1. Cu2InAlSe4 [I-4], neutral In vacancy, 32-atom cell, from the pure elements: PET-MAD-S 1.6+D3(BJ) (machine-learned potential) formation energy 2.6 eV
2. NbWMo [Fmm2]: DFT-r2SCAN V/N 16 Å³/atom
3. β-silicon nitride, neutral N-site vacancy (VN) (site 1 of 2), 28-atom cell, N-rich: DFT-PBEsol (remark: doubtful) formation energy 5.8 eV
4. O4 Si1 Sn1 (010) surface [P21212], 4.9 Å film: DFT-PBEsol surface formation energy 0.8 J/m2
5. C1 Hf2 N2 Ti1 [P3m1], Cl replacing C (ClC), 1 in 4: vdW-DF2 N(E) within ~0.4 eV of EF 0.344 states/eV per atom
6. O1 Rb1 (100) surface [Immm], 6.2 Å film: SevenNet-l3i5 (machine-learned potential) surface formation energy 0.4 J/m2
7. marcasite-type iron diselenide: DFT-PBEsol a 4.728 angstrom, unit cell dimension b 5.695 angstrom, unit cell dimension c 3.548 angstrom; vs experiment: a = 4.789, b = 5.777, c = 3.579 Å (148 K, diffraction, on the paper's own axes)
8. Ga3 In1 Li4 Se8 [R3m]: MACE-MPA-0+D3(BJ) (machine-learned potential) K0 37 GPa
9. Mo1 N2 Ti1 (10-10) surface [P-3m1], 9.8 Å film: DFT-PBEsol WF 4.3 eV
10. Bi3 Sb1 Te6 [Cm], Pb replacing Bi (PbBi) (site 1 of 3), 1 in 9: PBE+D3(BJ) ΔE_sub 0.2 eV
11. GeSe (germanium selenide) [Pnma], neutral Se-site vacancy (VSe), under +2% of biaxial strain in the (100) plane, 32-atom cell, Se-rich: PET-OMat-S (machine-learned potential) (remark: doubtful: it includes the strain energy of another functional's geometry) formation energy 2.3 eV
12. ZnSiN2 (zinc silicon nitride) [R3m], (11-20) facet, 4.6 Å film: HSE06@PBE theoretical direct gap Eg,dir 2.650 eV
13. Nb1 O8 Ta1 V2 [Pm]: DFT-r2SCAN magnetization M 0.3 μB per atom
14. SnSiGe2 [R3m], (11-20) surface, 6.2 Å film, hydrogen-capped: DFT-PBEsol conduction band minimum below the vacuum level 3.4 eV
15. Fe2N (diiron nitride) [Pbcn], (001) facet, 4.7 Å film: DFT-PBE surface formation energy 1.4 J/m2
16. Au [Fm-3m]: revPBE+D3(BJ) N(E) within ~0.2 eV of EF 0.282 states/eV per atom, ⟨vF⟩ 13.45 10⁵ m/s